At the LDA level, a 2D form of MoS2 (biaxial strain ε_∥ = +1.2%) (remark: without LO-TO splitting) shows a highest phonon wavenumber at q = 0 (without LO–TO splitting) of 473 cm-1.
At the PBE level, InAlO3 (R32) (remark: without LO-TO splitting) shows a highest phonon wavenumber at q = 0 (without LO–TO splitting) of 651 cm-1.
According to SevenNet-0 (machine-learned potential), TiCd2 (P63/mmc) (remark: without LO-TO splitting) has a highest phonon wavenumber at q = 0 (without LO–TO splitting) of 321 cm-1.
According to PBEsol, NaTlSb2Se4 (C2/m) (+2% uniaxial strain along [001], other dimensions held) (remark: without LO-TO splitting) has a highest phonon wavenumber at q = 0 (without LO–TO splitting) of 175 cm-1.
At the MACE-MPA-0 (machine-learned potential) level, Ni2CoInSb (P3m1) (remark: without LO-TO splitting) shows a highest phonon wavenumber at q = 0 (without LO–TO splitting) of 271 cm-1.
According to MACE-MPA-0 (machine-learned potential), Al4PAsSb2 (I-4) (remark: without LO-TO splitting) has a highest phonon wavenumber at q = 0 (without LO–TO splitting) of 370 cm-1.
At the PBE level, ordered Ge0.5Si0.5O2 (Cmmm) (at 4 GPa) (remark: without LO-TO splitting) shows a highest phonon wavenumber at q = 0 (without LO–TO splitting) of 866 cm-1.
According to PBE, Sc2AlN3 (I4/mmm) (remark: without LO-TO splitting) has a highest phonon wavenumber at q = 0 (without LO–TO splitting) of 699 cm-1.
At the PBE level, Co2Cu (P4/mmm) (remark: without LO-TO splitting) shows a highest phonon wavenumber at q = 0 (without LO–TO splitting) of 320 cm-1.
According to LDA, graphite (C) (P63/mmc) (-1% biaxial strain in the (0001) plane) (remark: without LO-TO splitting) has a highest phonon wavenumber at q = 0 (without LO–TO splitting) of 1672 cm-1. In the lab, unstrained C (graphite, P63/mmc) shows a highest zone-centre phonon of 1588 cm⁻¹ (E2u intralayer mode, IR active, infrared reflectance).
According to PBE, Zr3Si5C8 (P3m1) (+2% [0001] uniaxial strain) (remark: without LO-TO splitting) has a highest phonon wavenumber at q = 0 (without LO–TO splitting) of 826 cm-1.
According to PET-OMat-S (machine-learned potential), ordered Hf0.75Zr0.25 (Pmm2) (ε_biax = +2.4% in the (010) plane) (remark: without LO-TO splitting) has a highest phonon wavenumber at q = 0 (without LO–TO splitting) of 136 cm-1.
According to rVV10, GeCr2SiTe6 (R3) (remark: without LO-TO splitting) has a highest phonon wavenumber at q = 0 (without LO–TO splitting) of 381 cm-1.
According to r2SCAN, rocksalt LiCl (ε_biax = -2% in the (001) plane) (remark: without LO-TO splitting) has a highest phonon wavenumber at q = 0 (without LO–TO splitting) of 239 cm-1. When LiCl (Fm-3m) is measured, the highest zone-centre phonon is 201 cm⁻¹ (film, far-infrared transmission).
At the PBEsol level, SiMoO5 (Amm2) (remark: without LO-TO splitting) shows a highest phonon wavenumber at q = 0 (without LO–TO splitting) of 897 cm-1.
At the PET-OMat-S (machine-learned potential) level, Fe4CoMn (Pm) (remark: without LO-TO splitting) shows a highest phonon wavenumber at q = 0 (without LO–TO splitting) of 307 cm-1.
At the PBEsol level, BiAlO3 (R-3c) (remark: without LO-TO splitting) shows a highest phonon wavenumber at q = 0 (without LO–TO splitting) of 722 cm-1.
At the PET-OMat-S (machine-learned potential) level, TaNiGa2 (I4/mmm) (remark: doubtful: it relaxed to a cell whose proportions differ from the given one's by over 8%; without LO-TO splitting) shows a highest phonon wavenumber at q = 0 (without LO–TO splitting) of 211 cm-1.
According to GFN1-xTB (tight binding), InN (F-43m) (+2% biaxial strain in the (111) plane) (remark: without LO-TO splitting) has a highest phonon wavenumber at q = 0 (without LO–TO splitting) of 418 cm-1. Measurements on InN (F-43m) find a highest zone-centre phonon of 457 cm⁻¹ (film, Raman scattering).
At the PET-MAD-S 1.6 (machine-learned potential) level, NbW2 (I4/mmm) (+1.6% biaxial strain in the (001) plane, other dimensions held) (remark: without LO-TO splitting) shows a highest phonon wavenumber at q = 0 (without LO–TO splitting) of 223 cm-1.
At the r2SCAN level, VW3 (Cmmm) (remark: without LO-TO splitting) shows a highest phonon wavenumber at q = 0 (without LO–TO splitting) of 273 cm-1.
At the SevenNet-l3i5 (machine-learned potential) level, CaHfO2S (P4/mmm) (at 9 GPa) (remark: without LO-TO splitting) shows a highest phonon wavenumber at q = 0 (without LO–TO splitting) of 567 cm-1.
According to MACE-MPA-0 (machine-learned potential), TiBiFe2O6 (R3) (remark: without LO-TO splitting) has a highest phonon wavenumber at q = 0 (without LO–TO splitting) of 609 cm-1.
At the PBE level, a 2D form of AuAlSe2 (biaxial strain ε_∥ = +1.5%) (remark: without LO-TO splitting) shows a highest phonon wavenumber at q = 0 (without LO–TO splitting) of 385 cm-1.
According to PET-OMat-S (machine-learned potential), ordered InP0.6As0.4 (R3m) (remark: without LO-TO splitting) has a highest phonon wavenumber at q = 0 (without LO–TO splitting) of 309 cm-1.
At the SevenNet-l3i5 (machine-learned potential) level, NbSb2O6 (Pbca) (remark: without LO-TO splitting) shows a highest phonon wavenumber at q = 0 (without LO–TO splitting) of 864 cm-1.
At the PBEsol level, ordered Sn0.25Ge0.75 (P-3m1) (ε_biax = +0.8% in the (0001) plane) (remark: without LO-TO splitting) shows a highest phonon wavenumber at q = 0 (without LO–TO splitting) of 267 cm-1.
At the LDA level, Cs2Zn3N2Se (P6/mmm) (remark: without LO-TO splitting) shows a highest phonon wavenumber at q = 0 (without LO–TO splitting) of 868 cm-1.
According to SevenNet-l3i5 (machine-learned potential), HfTiNbN3 (P3m1) (remark: without LO-TO splitting) has a highest phonon wavenumber at q = 0 (without LO–TO splitting) of 553 cm-1.
According to PBE, Pb2F2ClBr (P4mm) (+3% [100] uniaxial strain) (remark: without LO-TO splitting) has a highest phonon wavenumber at q = 0 (without LO–TO splitting) of 263 cm-1.
According to PW91, Al2O3 (R3m) (+2.4% [0001] uniaxial strain) (remark: without LO-TO splitting) has a highest phonon wavenumber at q = 0 (without LO–TO splitting) of 840 cm-1. Measurements on unstrained Al2O3 (corundum, R-3c) find a highest zone-centre phonon of 751 cm⁻¹ (ceramic, Raman backscattering).
According to EAM (force field), Fe7Pt (Cmmm) (remark: without LO-TO splitting) has a highest phonon wavenumber at q = 0 (without LO–TO splitting) of 326 cm-1.